Simulation summary

CsSnH in P2₁/m, #11 was studied in HSE06, where its theoretical layer band gap equals 0.84 eV.

Within r2SCAN+rVV10, the (010) facet of GaAl₄Sb₅ in Imm2, #44 (outermost layer AlSb, subsurface AlSb and GaSb) is found to have an empty surface states below conduction bottom of 0.41 eV and a tensile surface stress averaged over directions of 0.6 N/m.

The point defect Al_{Zr} in zirconium disulphide in P6₃mc, #186 was studied in DD-RSH-CAM, where its transition level above valence band (+1/-1) equals 0.53 eV and its transition level below conduction band (+1/-1) equals 1.45 eV.

Within r2SCAN+rVV10, the (0001) facet of Ho₅Sb₃ in P6₃/mcm, #193 (outermost layer 2 Ho, subsurface Ho₃Sb₃) is found to have a work function of 3.1 eV.

The point defect In_{Si} in Li₂In₂SiSe₆ in Cc, #9 was studied in r2SCAN+rVV10 with HSE06 band edges, where its transition level above valence band (+1/0) equals 0.56 eV, its transition level below conduction band (+1/0) equals 1.89 eV, its transition level above valence band (0/-1) equals 0.65 eV and its transition level below conduction band (0/-1) equals 1.81 eV.

CrTiTe₄ in P2/m, #10 was studied in r2SCAN+rVV10, where its exfoliation energy equals 19.6 meV/Å², its exfoliation energy equals 79 meV/atom, its exfoliation energy from a better stacking equals 21.4 meV/Å², its layer states at Fermi level equals 0.29 per eV per atom and its layer work function equals 5.32 eV.

The (101) facet of dicobalt carbide in Pnnm, #58 (outermost layer Co, subsurface C) was studied in r2SCAN, where its tensile surface stress averaged over directions equals 1.0 N/m.

Within HSE06, the W_{In}–Ga_{In} center in bixbyite diindium trioxide in Ia3̄, #206 (remark: shallow levels aren't counted) is found to have an only stable charge of 3 e.

Within HSE06, Cl on O's site in K2NiF4-type Ca2SiO4 in I4/mmm (site 4e at 0 0 0.16) is found to have a transition level above valence band (+1/0) of 6.09 eV and a transition level below conduction band (+1/0) of 0.04 eV.

Within r2SCAN, the (10-10) surface of CaZnGe in P-6m2 (ending in half a plane of Ca over Zn2Ge) is found to have a work function of 2.7 eV.

The point defect Fᵢ in zinc-blende SiGe (chemically ordered alloy) was studied in r2SCAN (remark: F_i(+1) can rearrange into a lower defect; F_i can rearrange into a lower defect), where its transition level above valence band (+1/-1) equals 0.14 eV.

Within r2SCAN, the (110) facet of MnNi₄ in I4/m, #87 (outermost layer half a layer of Mn, subsurface Ni) is found to have a tensile surface stress averaged over directions of 2.1 N/m.

Within r2SCAN, the (101) facet of La₁₀S₁₉ in P4₂/n, #86 (outermost layer half a layer of S, subsurface LaS, from the bulk band edges) is found to have an electron affinity of 4.0 eV.

The (010) facet of Ba₂LaAlSe₅ in Cmc2₁, #36 (outermost layer LaSe, subsurface Se) was studied in r2SCAN+rVV10, where its surface energy equals 0.6 J/m².

Within r2SCAN+rVV10, the (110) facet of CuInTeS in Cc, #9 (outermost layer Cu, subsurface S, from the bulk band edges) is found to have an electron affinity of 4.8 eV.

Magnesium diffusing interstitially in MgCdTe₂ in Pmc2₁, #26 (ion charge: 2, path: the easiest) was studied in HSE06 on a learned potential's paths, where its migration barrier equals 0.43 eV.

Within r2SCAN, MgNiGe in Pnma is found to have a volume of 15 Å³ per atom. When it is measured, the volume is 15.25 Å³/atom (293 K, diffraction).

Within DD-RSH-CAM, a vanadium interstitial in Bi₄V₂O₁₁ in P1̄, #2 is found to have a transition level above valence band (+5/+4) of 1.81 eV, a transition level below conduction band (+5/+4) of 2.23 eV, a transition level above valence band (+4/+1) of 1.99 eV and a transition level below conduction band (+4/+1) of 2.06 eV.

Ba₆Ag₂Zn in Fmmm, #69 was studied in r2SCAN+rVV10, where its exfoliation energy equals 46.4 meV/Å², its exfoliation energy equals 260 meV/atom, its layer states at Fermi level equals 0.86 per eV per atom, its layer work function equals 2.87 eV and its layer net moment equals 2.45 μB per formula unit.

Within r2SCAN with HSE06 band edges, the point defect Ba_{Bi} in BaBiBS₄ in C2/m, #12 (under the most favorable growth conditions for the defect) is found to have a formation energy with Fermi level in mid gap of 0.22 eV.

The (310) facet of Sc₆Te₂Se in C2/m, #12 (outermost layer Te, subsurface Sc) was studied in r2SCAN, where its outer atoms move out from slab middle (Te) equals 0.10 Å.

Within HSE06, the (112) surface of Ni2P2Se3S3 in P1 (ending in S (out of PS) over Se, Ni, P (out of PS) and S, from the bulk band edges) is found to have an ionization potential of 6.4 eV.

ScFe4P2 in P42/mnm was studied in r2SCAN, where its formation energy equals -0.6 eV per atom.

Within r2SCAN, the (100) surface of La2Ti2O7 in Cmc21 (ending in La2Ti2O7 over La2Ti2O7) is found to have a surface energy of 1.2 J/m².

Within r2SCAN with HSE06 band edges, the point defect Li_{Ca} in calcium metagermanate in I4₁/a, #88 (direct coordinates 0 0 0, Wyckoff symbol 8c) is found to have a zero phonon line (electron capture at charge 0) of 3.05 eV, a relaxation energy (electron capture at charge 0) of 1.22 eV, a mean phonon energy (electron capture at charge 0) of 54 meV, a lower bound on the Huang Rhys factor (electron capture at charge 0) of 22.3, a classical barrier to nonradiative capture (electron capture at charge 0) of 0.69 eV and an emission peak if radiative (electron capture at charge 0) of 1.83 eV.

Within r2SCAN, the (103) facet of Ba₄Mo₃O₁₀ in I4/mmm, #139 (outermost layer O, subsurface MoO, O, BaO, MoO and O and, on the other side, outermost layer Ba, subsurface O, O, MoO and Ba) is found to have a mean surface energy of 1.34 J/m² and a mean tensile surface stress averaged over directions of 0.5 N/m.

The point defect N_{Se} in barium diselenide in C2/c, #15 (under the most favorable growth conditions for the defect) was studied in r2SCAN+rVV10 with HSE06 band edges, where its formation energy with Fermi level in mid gap equals 4.12 eV.

A random alloy of SnS0.9Te0.1 in Pnma was studied in r2SCAN+rVV10, where its mixing energy equals 13.4 meV/atom, its interaction parameter equals 0.298 eV per shared site, its density equals 5.22 g/cm³ and its volume above Vegard's law equals 1.0 %.

The (001) facet of MnFeAl₂ in I4/mmm, #139 (outermost layer half a layer of Al, subsurface MnFe) was studied in r2SCAN, where its tensile surface stress averaged over directions equals 1.0 N/m.

Within r2SCAN, rock-salt thulium monoarsenide is found to have a volume of 23 Å³ per atom. In experiments on it, the volume is 23.28 Å³/atom (diffraction).

Within r2SCAN, the (111) facet of BaAuSeF in Cmme, #67 (outermost layer half a layer of Au, subsurface Se, from the bulk band edges) is found to have an ionization potential of 5.1 eV.

Ta9VO25 in I-4 was studied in r2SCAN, where its cohesive energy with spin-orbit coupling equals 7.14 eV/atom.